With GGA-PBEsol, we obtain for trigonal Zr10AlCd6Sn (P-31m) an atomic volume of 21 Å³ per atom.

With PET-OMat-S+D3(BJ) (machine-learned potential), we obtain for 6H-silicon carbide ((0001)-plane biaxial strain: +1%) an atomic volume of 10 Å³ per atom. In experiments on unstrained SiC (6-layer polytype, P63mc), the volume is 10.36 Å³/atom (diffraction).

With GGA-PBEsol, we obtain for cubic BaTiO3 (Pm-3m) an atomic volume of 13 Å³ per atom. As measured, it has a volume of 12.86 Å³/atom (diffraction).

Calculations on tetragonal WMoSe6 (P4/mmm) with PET-MAD-S 1.6 (machine-learned potential) yield an atomic volume of 29 Å³ per atom.

Calculations on trigonal Mg4SeTe3 (P3m1) with PET-OMAD-S (machine-learned potential) yield an atomic volume of 31 Å³ per atom.

Calculations on monoclinic MnFe2Ni3 (P2/m) ((001)-plane biaxial strain: +2%) with GGA-PBE yield an atomic volume of 12 Å³ per atom.

With GGA-PBEsol, we obtain for monoclinic Ni2PAs (C2/m) (at a pressure of 4 GPa) an atomic volume of 13 Å³ per atom.

Calculations on trigonal AlGaBi2 (P3m1) with GGA-PBE yield an atomic volume of 33 Å³ per atom.

With GGA-PBEsol, we obtain for cubic lanthanum aluminate ((110)-plane biaxial strain: -3%) an atomic volume of 10 Å³ per atom. Experiment gives unstrained LaAlO3 (Pm-3m) a volume of 11.11 Å³/atom (diffraction).

With GGA-PBEsol, we obtain for antiperovskite MnFe3N (-1% [110] uniaxial strain) an atomic volume of 11 Å³ per atom.

With MEAM (force field), we obtain for orthorhombic Fe3Co5 (Amm2) ((001)-plane biaxial strain: -1.2%) an atomic volume of 11 Å³ per atom.

With PET-OMAD-S (machine-learned potential), we obtain for wurtzite zinc selenide (P63mc) ((10-10)-plane biaxial strain: +1.2%) an atomic volume of 23 Å³ per atom. As measured, unstrained ZnSe (P63mc) has a volume of 22.39 Å³/atom (diffraction).

With SevenNet-0+D3(BJ) (machine-learned potential), we obtain for α-aluminum arsenate an atomic volume of 14 Å³ per atom. Experimentally, it has a volume of 13.68 Å³/atom (diffraction).

With GGA-PBEsol, we obtain for rhombohedral ZnZrH6 (R-3m) an atomic volume of 7 Å³ per atom.

Calculations on orthorhombic TaNb2CN2 (Immm) (+1.5% [010] uniaxial strain) with PET-OMAD-S (machine-learned potential) yield an atomic volume of 11 Å³ per atom.

With AM05, we obtain for orthorhombic TiWVN3 (Imm2) an atomic volume of 9 Å³ per atom.

With PBE+D4, we obtain for trigonal CdZnO2 (P3m1) an atomic volume of 14 Å³ per atom.

Calculations on monoclinic Sr4BiNbO8 (C2/m) with GGA-PBE yield an atomic volume of 17 Å³ per atom.

With PBE+D3(BJ), we obtain for monoclinic AlBN2 (Cm) an atomic volume of 10 Å³ per atom.

With r²SCAN+rVV10, we obtain for NbCo2 (Fd-3m) an atomic volume of 12 Å³ per atom. When it is measured, the volume is 12.95 Å³/atom (diffraction).

Calculations on tetragonal Ba2SbTaO6 (P4/mmm) (at a pressure of 8 GPa) with GGA-PBEsol yield an atomic volume of 14 Å³ per atom.

Calculations on RbLiSr2Cl6 (P4/mmm) (at 3 GPa) with GGA-PBE yield an atomic volume of 33 Å³ per atom.

With r²SCAN, we obtain for trigonal Ga2PAs (P3m1) (ordering with P3m1 symmetry, 33% of pairs unlike) an atomic volume of 21 Å³ per atom.

Calculations on In3GaO6 (R3) with PET-MAD-S 1.6+D3(BJ) (machine-learned potential) yield an atomic volume of 12 Å³ per atom.